Benchmark for C8H7BrO (Cc)

Volume: calculated: r2SCAN+rVV10 10.52 Å³/atom | experiment: 11.18 Å³/atom (173 K, diffraction)